formula  symmetry  case  functional  remark  net moment [μB/atom]  experiment
WTiS3Te  P3m1  -  r2SCAN+D3(BJ)  -  0.0  -
Cs₂RuClBr₅  I4mm  -  vdW-DF2  -  0.2  -
MoTeS₄  P2/m  (100) biaxial strain, ε∥ = +3%, ε⊥ = 0  OFR2  -  0.3  -
Pd₃FeAg₂  P4/mmm  -  DFT-PBEsol  doubtful: it relaxed to a cell whose proportions differ from the given one's by over 8%  0.6  -
KErTe₂  R3̄m  -  DFT-r2SCAN  doubtful: the cell isn't fully relaxed  0.7  -
hcp Co  P63/mmc  -  DFT-HSE06  doubtful: it relaxed to a cell whose proportions differ from the given one's by over 8%  2.2  saturation moment per atom = 1.72 μB (extrapolated to 0 K)
VFe₃  Pm3̄m  -  DFT (LDA)  -  0.5  -
Fe₂Pt₂Al  C2/m  -  PBEsol+SOC  -  1.1  -
BaFeRuO6  P312  -  r2SCAN+SOC  -  0.7  -
GdLaN₂  R3̄m  -  DFT-r2SCAN  -  1.8  -
LaFe₂Ga₂  I4/mmm  -  DFT (LDA)  -  0.7  -
GdIr₂Ga₂  I4/mmm  uniaxial strain ε = -2% along [001]  MS-B86bl  -  1.4  -
La₆MnZnN₂  I4/mmm  (110) biaxial strain, ε = +2.4%  DFT-PBEsol  -  0.4  -
V₃InO₆  R3  -  DFT-HSE06  -  0.6  -
D019 Fe₃Sn  -  uniaxial strain ε = +1% along [11̄00]  DFT-PBEsol  -  1.6  unstrained Fe3Sn (P63/mmc): saturation moment per atom = 1.7 μB (single crystal, 2 K, SQUID magnetometry)
NiZrF₆  Fm3̄m  (001) biaxial strain, ε = -0.75%  PBE0-1/3  -  0.2  -
Sr₂MnO₃  Immm  -  PBEsol+U+SOC  -  0.6  -
VRh  Pm-3m  -  optPBE-vdW  -  0.8  -
WRuCoNi  Pmmm  +1% biaxial strain in the (001) plane  r2SCAN+rVV10  -  0.3  -
kagome iron monogermanide  -  uniaxial strain ε = -3.6% along [11̄00]  DFT-HSE06  -  1.3  unstrained FeGe (B20, P213): saturation moment per atom = 0.5 μB (bulk, field-saturated helimagnet)
Fe9Ge  C2/m  at 5 GPa  DFT-PBEsol  -  1.8  -
Mn2SnSe4  Cmmm  -  r2SCAN+rVV10  -  0.0  -
VFeBi  P6₃/mmc  -  DFT-HSE06  doubtful: the cell isn't fully relaxed  2.0  -
Ti₄CoPd  P4/mmm  -  DFT-HSE06  -  0.1  -
Ti₃Co₂Cu  P4/mmm  -  DFT-r2SCAN  -  0.2  -
NbMo₂CrO₆  R3  constrained to the VMo₂CrO₆ lattice  vdW-DF-cx  doubtful  0.0  -
NaGdSe₂  R3̄m  -  mBEEF  -  1.8  -
Gd₂BiO₂  I4/mmm  (001) biaxial strain, ε = -2%  DFT-PBEsol  -  2.8  -
NiWO4  P2/c  +0.75% biaxial strain in the (010) plane  r2SCAN+rVV10  not the ground state  0.3  -
CdCo₃O₄  R3̄m  -  DFT-r2SCAN  not the ground state  1.1  -
iron monoaluminide (FeAl)  Imma  (001) biaxial strain, ε = +3%  MS-PBEl  doubtful: it relaxed to a cell whose proportions differ from the given one's by over 8%  1.0  -
C15 LaCo₂  Fd3̄m  -  DFT-r2SCAN  -  0.5  -